Comparing methods with experiment: highest zone-center phonon (calculated without LO-TO splitting)

scacchite (MnCl2) (R-3m): calculated: r2SCAN+U+rVV10 256 cm⁻¹ | measured: 234.5 cm⁻¹ (298 K, A1g mode, Raman)
huntite-type GdFe3(BO3)4: calculated: r2SCAN+U 1295 cm⁻¹ | measured: 1280 cm⁻¹ (295 K, polarized Raman scattering)
rock-salt MgO: calculated: DFT (PBEsol) 393.1 cm⁻¹; DFT (LDA) 410.5 cm⁻¹; hybrid DFT (HSE06) 393 cm⁻¹; DFT (r2SCAN) 399.2 cm⁻¹; DFT (PBE) 367.8 cm⁻¹ | measured: 396 cm⁻¹ (rocksalt, single crystal, 300 K, infrared spectroscopic ellipsometry); 401 cm⁻¹ (rocksalt, powder, IR absorption); 396.5 cm⁻¹ (rocksalt, single crystal, 295 K, infrared reflectance)
ε-InSe: calculated: PET-MAD-S 1.6+D3(BJ) (machine-learned potential) 233.3 cm⁻¹; CHGNet 0.3.0+D3(BJ) (machine-learned potential) 166.9 cm⁻¹; PBE+D3(BJ) 222.7 cm⁻¹; rev-vdW-DF2 218.3 cm⁻¹; MACE-MPA-0+D3(BJ) (machine-learned potential) 223.2 cm⁻¹ | measured: 226 cm⁻¹ (Raman scattering)
CoAl2O4 spinel: calculated: DFT (PBEsol) 751.5 cm⁻¹; PET-OMat-S (machine-learned potential) 744.2 cm⁻¹; DFT (r2SCAN) 783.2 cm⁻¹; r2SCAN+U+rVV10 790 cm⁻¹; PBEsol+U 758 cm⁻¹ | measured: 751 cm⁻¹ (powder, Raman)
cubic BAs (F-43m): calculated: hybrid DFT (HSE06) 718 cm⁻¹; DFT (r2SCAN) 697 cm⁻¹; DFT (PBE) 678.8 cm⁻¹; DFT (LDA) 701.7 cm⁻¹; PBE0 721 cm⁻¹ | measured: 697.7 cm⁻¹ (zinc blende, single crystal, Raman spectroscopy); 698 cm⁻¹ (zinc blende, single crystal, 294 K, Raman spectroscopy)
fluorite PuO2: calculated: DFT (r2SCAN) 461 cm⁻¹ | measured: 478 cm⁻¹ (fluorite, ceramic, 298 K, micro-Raman spectroscopy)
ceria (CeO2) (Fm-3m): calculated: DFT (LDA) 445.6 cm⁻¹; DFT (r2SCAN) 434.8 cm⁻¹; DFT (PBE) 417 cm⁻¹; DFT (PBEsol) 435.1 cm⁻¹; hybrid DFT (HSE06) 451 cm⁻¹ | measured: 464 cm⁻¹ (cubic fluorite, ceramic, 300 K, Raman scattering); 462 cm⁻¹ (cubic fluorite, powder, Raman spectroscopy); 465 cm⁻¹ (fluorite)
spinel ZnGa2O4: calculated: DFT (r2SCAN) 709 cm⁻¹; DFT (PBEsol) 682.5 cm⁻¹; PBE0 718 cm⁻¹; DFT (PBE) 660 cm⁻¹; hybrid DFT (HSE06) 715.8 cm⁻¹ | measured: 706 cm⁻¹ (powder, Raman); 714 cm⁻¹ (Raman)
α-GeTe (R3m): calculated: rSCAN 160.9 cm⁻¹; hybrid DFT (HSE06) 156.4 cm⁻¹; DFT (PBE) 137.6 cm⁻¹; DFT (PBEsol) 122.2 cm⁻¹; DFT (LDA) 128.9 cm⁻¹ | measured: 122 cm⁻¹ (rhombohedral, A1 mode, Raman); 123 cm⁻¹ (rhombohedral, A1 mode, Raman); 127 cm⁻¹ (rhombohedral ferroelectric, Raman scattering)
Cu3Nb2O8 (P-1): calculated: DFT (r2SCAN) 796 cm⁻¹; r2SCAN+U 808 cm⁻¹ | measured: 886 cm⁻¹ (powder, 295 K, Raman)
NaAl(CO3)(OH)2 (Imma): calculated: DFT (r2SCAN) 3431 cm⁻¹ | measured: 3280 cm⁻¹ (powder, infrared absorption)
monoclinic Li2Mn(SO4)2: calculated: r2SCAN+U 1230 cm⁻¹ | measured: 1171 cm⁻¹ (powder, 295 K, infrared absorption in KBr disc)
PrVO4 (I41/amd): calculated: DFT (r2SCAN) 894 cm⁻¹ | measured: 869 cm⁻¹ (Raman)
triclinic Ag2Mo2O7: calculated: DFT (r2SCAN) 923 cm⁻¹ | measured: 913 cm⁻¹ (powder, Raman)
rhombohedral BiFeO3 (R3c): calculated: DFT (PBEsol) 562.5 cm⁻¹; r2SCAN+U+rVV10 663 cm⁻¹; hybrid DFT (HSE06) 674.6 cm⁻¹; DFT (PBE) 546.2 cm⁻¹; r2SCAN+U 654 cm⁻¹ | measured: 525 cm⁻¹ (rhombohedral R3c, bulk sample, E mode, Raman spectroscopy); 598.84 cm⁻¹ (R3c, E mode, highest Raman-active mode)